First-principles data

MACE-MPA-0 (machine-learned potential) gives CdZn4SeTe4 (R-3m, #166) (remark: without LO-TO splitting) a highest phonon wavenumber at q = 0 (without LO–TO splitting) of 132 cm⁻¹.
DFT (r2SCAN) predicts that a sheet of germanium disulfide (GeS2) (uniaxial strain of +3% in the sheet plane, transverse to the shortest primitive vector) has an electron affinity (EA) of 4.41 eV.
SCAN predicts that KMoS2 (P-1, #2) has a calculated Eg^dir of 1.035 eV.
hybrid DFT (HSE06) predicts that 10H-silicon carbide (P3m1, #156) has a calculated electronic band gap of 2.99 eV. In experiments on SiC (α (wurtzite), P63mc), the band gap is 3.3 eV (indirect).
DFT (PBEsol) gives Mg6S3SeTe2 (P3m1, #156) a density ρ of 3.022 g/cc, a mean NN distance of 2.519 Å, an a-axis length of 4.230 Å, a lattice constant c of 20.43 Å and an average distance from the Mg site to its 4 nearest neighbors of 2.586 Å.
PET-OMat-S (machine-learned potential) predicts that HfWZr2Si4 (Pm, #6) has a Voigt–Reuss–Hill shear modulus of 97.66 GPa, a Young's modulus (Voigt–Reuss–Hill average) of 242.9 GPa, a Voigt-Reuss-Hill Poisson ratio ν_VRH of 0.243, a longitudinal sound speed in the polycrystalline material of 5.918 km/s, a transverse wave speed cT in a polycrystalline solid of 3.446 km/s and an elastic Debye temperature θD of 446.3 K.
DFT (r2SCAN) predicts that Ti3Ni4 (R-3, #148) has a V/N of 12.8 A^3/atom. As measured, it has a volume of 13.23 Å³/atom (diffraction).
DFT (PBE) gives lanthanum scandate (LaScO3) (P-3m1, #164) a calculated electronic band gap of 3.02 eV. When LaScO3 (Pnma) is measured, the band gap is 6.0 eV (onset of optical conductivity).
DFT (PBE) gives Hf3SnO8 (Amm2, #38) (+0.75% [001] uniaxial strain) a calculated Eg^dir of 2.865 eV.
rev-vdW-DF2 gives CdHfCl6 (R-3m) a CBM effective mass of 1.29 m₀.
DFT (PBE) gives InGaAl2Sb4 (Cm, #8) a transverse wave speed cT in a polycrystalline solid of 2.340 km/s and an elastic Debye temperature θD of 244.7 K.
PET-OMAD-S (machine-learned potential) predicts that GePb3 (P2/m) (remark: without LO-TO splitting) has a highest phonon wavenumber at q = 0 (without LO–TO splitting) of 161 cm⁻¹.
DFT (PBE) gives Sn3Si2GeO12 (P2, #3) (at a pressure of 5 GPa) a distance from germanium to the furthest atom in its first coordination sphere of 1.780 Å and a relative change in volume ΔV/V0 of -12.12 %.
PET-OMAD-S (machine-learned potential) gives HfNbSiGe (Pmm2, #25) a Voigt–Reuss–Hill shear modulus of 37.95 GPa, a Young's modulus (Voigt–Reuss–Hill average) of 104.1 GPa, a Voigt-Reuss-Hill Poisson ratio ν_VRH of 0.371, a longitudinal sound speed in the polycrystalline material of 4.513 km/s, a transverse wave speed cT in a polycrystalline solid of 2.041 km/s and an elastic Debye temperature θD of 266.7 K.
DFT (r2SCAN) predicts that NbSi2 (P6222) (on the lattice of MoSi2) has a DOS near EF (about ±0.2 eV) of 0.380 states/eV per atom.
DFT (LDA) predicts that BAl5N6 (R32) has a calculated electronic band gap of 3.85 eV.